Computed values

Task: estimate the rev-vdW-DF2 result for SbNO2Cl6 (Cmmm, #65).
Answer: volume 23.9 Å³/atom

Task: estimate the r²SCAN+rVV10 result for nickel diselenide (P63mc, #186).
Answer: volume 18.6 Å³/atom
Experimentally, NiSe2 (Pa-3) has a volume of 17.67 Å³/atom (diffraction).

Q: What does DFT (PBEsol) give for HfWO5 (Pm, #6)?
A: The volume is 13.6 Å³/atom.

Q: What does hybrid DFT (HSE06) give for RbCuMnTe2 (I-4m2) (-1.2% uniaxial strain along [001])?
A: The volume is 29.8 Å³/atom.

Task: estimate the BEEF-vdW result for MgSnSe2 (P4/mmm, #123).
Answer: volume 25.4 Å³/atom

Q: What does DFT (r2SCAN) give for Hf3Ti3Ni4Zn2 (I4/mmm, #139) (I4/mmm ordered phase, 100% dissimilar pairs)?
A: The volume is 15.2 Å³/atom.

Q: What does DFT (PBEsol) give for Co3Ga2In2 (R-3m, #166)?
A: The volume is 14.6 Å³/atom.

Task: estimate the DFT (PBEsol) result for NbMoO5 (Amm2) (at 2 GPa).
Answer: volume 13.2 Å³/atom

Q: What does LAK give for InSc2CSn (P4/mmm)?
A: The volume is 19.7 Å³/atom.

Task: estimate the DFT (r2SCAN) result for Pt7Ni4 (P-1).
Answer: volume 13.9 Å³/atom

Task: estimate the hybrid DFT (HSE06) result for BeMg3S2Se2 (R3m, #160) ((10-10) biaxial strain, ε = -0.75%).
Answer: volume 22.0 Å³/atom

Task: estimate the hybrid DFT (HSE06) result for ordered CdSe0.8Te0.2 (R3m, #160) ((11-20) biaxial strain, ε = +0.5%).
Answer: volume 30.4 Å³/atom

Q: What does PET-OMat-S (machine-learned potential) give for Mg2Zn5S5Se2 (Cm, #8)?
A: The volume is 22.0 Å³/atom.

Task: estimate the r²SCAN+D3(BJ) result for germanium tetrafluoride (C2/c, #15) (remark: doubtful: two programs disagree under rVV10).
Answer: volume 13.9 Å³/atom
Experiment gives GeF4 (I-43m) a volume of 16.50 Å³/atom (diffraction).

Q: What does SevenNet-l3i5 (machine-learned potential) give for Si2CN4 (Aea2, #41) (+1% uniaxial strain parallel to [010])?
A: The volume is 13.5 Å³/atom.

Q: What does PET-OMat-S (machine-learned potential) give for FeCo4Ga3 (P4/mmm, #123)?
A: The volume is 11.9 Å³/atom.